Simulation summary

Li<sub>5</sub>ZrNAs<sub>2</sub> (P4/mmm, tetragonal) was studied in r2SCAN, where its volumetric mass density equals 3.507 g/cm^3, its average nearest-neighbor distance equals 2.251 Å, its unit-cell edge length a equals 5.655 Å, its unit cell dimension c equals 4.290 Å and its average of the 2 shortest interatomic distances from the Zr site equals 2.145 Å.
A sheet of Bi<sub>2</sub>Te<sub>3</sub> (bismuth(III) telluride) (+2.25% in-plane biaxial strain) was studied in HSE06+D4, where its computed VBM–CBM gap equals 1.21 eV.
Ba<sub>3</sub>HfSn<sub>2</sub>S<sub>9</sub> (Cmmm, orthorhombic) was studied in r2SCAN (remark: doubtful), where its mean density of states in a window of roughly ±0.4 eV centred on E<sub>F</sub> equals 0.199 states/eV per atom.
3C-carborundum (-1% (001) biaxial strain) was studied in PBE+D3(BJ), where its strain energy equals 2.892 meV atom⁻¹ and its mean in-plane stress (negative in compression) equals -4.479 GPa.
Within r2SCAN+rVV10, a sheet of GeBiSbTe4 (+2% biaxial strain in its plane) (remark: doubtful: it includes the strain energy of another functional's geometry) is found to have a strain energy of 13.26 meV atom⁻¹.
Within HSE06@PBE, a sheet of GeSe (germanium monoselenide) is found to have a computed direct gap E<sub>g</sub>,dir of 1.556 eV.
Ga<sub>4</sub>TeSe<sub>2</sub>S (P3m1, trigonal) was studied in PBE+D3(BJ), where its cell volume per atom equals 25.1 Å^3/atom.
Within LDA, Cd2Sn2Se3S (I4/mmm) (at 1 GPa) is found to have a cell volume per atom of 22.5 Å^3/atom.
Within GLLB-SC, a sheet of GeP (+0.5% biaxial strain in its plane) is found to have a computed direct gap E<sub>g</sub>,dir of 2.791 eV.
Within r2SCAN, Cd6SeSTe4 (P3) (uniaxial ε_[1-100] = +2.4%, ε_⊥ = 0) is found to have an electron effective mass m* of 0.10 mₑ.
WPO<sub>5</sub> (Pnma, orthorhombic) (+1% biaxial strain parallel to (001), zero out-of-plane strain) was studied in PBEsol, where its average nearest-neighbor distance equals 1.632 Å, its minimum distance from W to its nearest neighbors equals 1.871 Å and its largest W–ligand distance in the first coordination shell equals 2.024 Å.
Pb<sub>3</sub>Ge<sub>5</sub> (Pmm2, orthorhombic) was studied in r2SCAN, where its mean density of states in a window of roughly ±0.2 eV centred on E<sub>F</sub> equals 0.166 states/eV per atom.
HfWCSi (R3m) (-0.8% biaxial strain in the (0001) plane) was studied in r2SCAN, where its mean density of states in a window of roughly ±0.2 eV centred on E<sub>F</sub> equals 0.304 states/eV per atom, its Fermi velocity averaged over the Fermi surface equals 3.803 10⁵ m/s, its strain energy equals 1.569 meV atom⁻¹ and its mean in-plane stress (negative in compression) equals -1.950 GPa.
Hg2Zn2S3Se (P3m1) was studied in r2SCAN, where its bulk modulus equals 62 GPa.
Within LDA, In<sub>4</sub>Se<sub>3</sub>S (P3m1, trigonal) (remark: doubtful: it includes the strain energy of another functional's geometry) is found to have an E<sub>form</sub> of -0.49 eV/atom.
Within MACE-MPA-0 (machine-learned potential), NbWO<sub>4</sub> (P2<sub>1</sub>/c, monoclinic) is found to have a cell volume per atom of 11.4 Å^3/atom.
Within r2SCAN, B2 nickel monoaluminide (Pm-3m, cubic) is found to have a mean density of states in a window of roughly ±0.2 eV centred on E<sub>F</sub> of 0.400 states/eV per atom, a Fermi velocity averaged over the Fermi surface of 7.223 10⁵ m/s, a Drude ħω_p (rms average over x, y and z) of 7.339 eV and a direction-averaged ρλ of 7.274 10⁻¹⁶ Ω m².
BAlN<sub>2</sub> (R3m, rhombohedral) was studied in PBEsol, where its cell volume per atom equals 8.2 Å^3/atom.
PbSi<sub>3</sub>C<sub>2</sub>Ge<sub>2</sub> (P3m1, trigonal) was studied in rev-vdW-DF2, where its mean density of states in a window of roughly ±0.2 eV centred on E<sub>F</sub> equals 0.189 states/eV per atom.
Mn<sub>4</sub>IrSi<sub>7</sub> (I-4m2, tetragonal) was studied in PBE, where its E<sub>form</sub> equals -0.22 eV/atom.
Within PBE, α-trisilicon tetranitride (remark: doubtful) is found to have a hole eff. mass (directional harmonic avg.) of 1.422 mₑ.
Within PBEsol, Cd2HgSe3 (I-4m2) is found to have a volumetric mass density of 6.461 g/cm^3, an average nearest-neighbor distance of 2.636 Å, a unit-cell edge length a of 4.324 Å, a unit cell dimension c of 18.21 Å and an average of the 4 shortest interatomic distances from the Se site of 2.641 Å.
Within PET-OMat-S (machine-learned potential), Co<sub>2</sub>GaAl (P4/mmm, tetragonal) (ε_[110] = +2%, uniaxial) is found to have a softest optical mode frequency at q = 0 (negative if unstable) of 174.2 cm^-1.
CuTaO<sub>3</sub> (R-3c, rhombohedral) (under 4 GPa) was studied in PBEsol, where its computed VBM–CBM gap equals 0.79 eV. In experiments on CuTaO3 (R-3c) at ambient pressure, the band gap is 2.23 eV (powder, diffuse reflectance).